Calculated properties

SevenNet-0 (machine-learned potential) predicts that SnPbZr6O8F12 (F-43m) has an energy of formation of -3.26 eV/atom.

PBE0@PBE predicts that In2GaAlO6 (R3) has a theoretical band gap of 4.50 eV.

PET-MAD-S 1.6 (machine-learned potential) gives InGaAs2 (P3m1) a volume of 25.7 Å³/atom.

r2SCAN+D3(BJ)-ATM gives Li3Al2GaO6 (C2/m) a theoretical band gap of 6.24 eV.

optB88-vdW predicts that the (001) surface of Fe2CoPd (Cmcm) (8.1 Å film) (remark: doubtful: it includes the strain energy of another functional's geometry) has a surface energy of 2.17 J/m2.

DFT (r2SCAN) predicts that pyrite-type PdSe2 has a density of states within about 0.4 eV of the Fermi level of 0.557 states/eV per atom.

DFT (r2SCAN) predicts that the (11-20) surface of CaBe2As2 (P-3m1) (3.9 Å film) has an ionization energy of 4.64 eV.

DFT (PBEsol) predicts that the (110) surface plane of RuIr (P4/mmm) (7.7 Å film) has a density of states within about 0.2 eV of the Fermi level of 1.272 states/eV per atom.

PW91 gives the (001) surface plane of RuCo (P2/m) (6.4 Å film) a work function of 4.78 eV.

optB86b-vdW predicts that substitutional arsenic on the germanium site in A15 Nb3Ge (Pm-3n) (1 in 8) (remark: doubtful) has a density of states within about 0.4 eV of the Fermi level of 0.984 states/eV per atom.

DFT (PBE) predicts that Au (Fm-3m) has a bulk modulus of 140 GPa. Experimentally, it has a bulk modulus of 173.5 GPa (fcc, 298 K).

DFT (r2SCAN) gives the (100) surface of delta′-Ti2N (I41/amd) (8.2 Å film) a density of states within about 0.2 eV of the Fermi level of 0.600 states/eV per atom.

DFT (r2SCAN) gives substitutional zirconium on the tantalum site in TaW3Mo2 (Cm) (16.7% Zr) a lattice constant a of 9.542 Å, a lattice constant b of 4.525 Å, a lattice constant c of 5.499 Å, a mean distance from the doped site to its 8 nearest neighbours of 2.800 Å and a change in volume per atom of 0.398 %.

r2SCAN+D4 predicts that monoclinic GaAlO3 has a theoretical band gap of 4.13 eV. As measured, GaAlO3 (alloy, R-3c) has a band gap of 6.45 eV (film, XPS energy-loss onset).

PET-OMAD-S (machine-learned potential) predicts that CuInSTe (R3m) has a volume of 25.6 Å³/atom.

hybrid DFT (HSE06) predicts that the (010) surface plane of Cd3ZnS2Se2 (Cm) (10.3 Å film) has a theoretical band gap of 2.73 eV.

DFT (PBEsol) gives Fe substituting for Ga (site 3 of 4) in Ga4AlAs5 (R3m) (1 in 12) a lattice constant a of 4.012 Å, a lattice constant c of 49.20 Å, a mean distance from the doped site to its 4 nearest neighbours of 2.373 Å and a change in volume per atom of -0.690 %.

DFT (PBEsol) gives the (11-20) surface plane of CoAl (R-3m) (9.4 Å film) a net moment of 0.37 μB/atom.

DFT (PBEsol) predicts that substitutional boron on the nitrogen site in V3GeN (Cmcm) (1 in 6) has a substitution energy of 2.12 eV.

PET-OMAD-S (machine-learned potential) predicts that BaCuP (P63/mmc) has a volume of 22.5 Å³/atom.

DFT (PBE) gives ReTe2 (Pa-3) (remark: doubtful) a density of states within about 0.4 eV of the Fermi level of 0.974 states/eV per atom.

TPSS gives substitutional niobium on the tantalum site in TaWAs2 (Pmm2) (12.5% Nb) a density of states within about 0.4 eV of the Fermi level of 0.406 states/eV per atom.

WC predicts that the (010) surface plane of GaAl3PAs3 (Cm) (8.0 Å film) has an ionization energy of 5.38 eV.

PBE+D3(BJ) predicts that the (010) surface plane of Mg3ZnO4 (C2/m) (4.5 Å film) has an ionization energy of 4.21 eV.

LAK predicts that the (11-20) surface plane of K4ZnP2 (R-3m) (8.5 Å film) (remark: doubtful: it includes the strain energy of another functional's geometry) has a surface energy of 0.37 J/m2.

DFT (PBE) gives the (11-20) surface plane of Bi-I (4.6 Å film) a work function of 4.04 eV. In experiments on Bi (A7, R-3m), the work function is 4.36 eV (photoelectric).

DFT (r2SCAN) gives substitutional zirconium on the titanium site (site 2 of 2) in Ti2IrPtSi4 (Pm) (1 in 8) (remark: doubtful: it includes the strain energy of another functional's geometry) a substitution energy of 0.09 eV.

SevenNet-0 (machine-learned potential) gives substitutional molybdenum on the niobium site (next to 3 C and 3 N) in Nb3CN2 (P-6m2) (1 in 12) a substitution energy of 0.88 eV.

DFT (PBE) predicts that a sheet of Sb2Cl3I3 (P31m) (2 layers) has a theoretical smallest direct gap of 1.834 eV.

DFT (PBEsol) gives the (100) surface plane of Nb2AsP (Imm2) (5.0 Å film) a mean distance to the nearest neighbour of 2.471 Å, a distance between the film's outermost nuclei of 3.618 Å and a shortest distance between two atoms of 2.359 Å.

DFT (PBE) gives Pb2Si3Ge5 (Cm) a density of states within about 0.4 eV of the Fermi level of 0.134 states/eV per atom.

revPBE gives the (11-20) surface plane of CuPt-type Ga2AsSb (4.2 Å film) an electron affinity of 3.41 eV.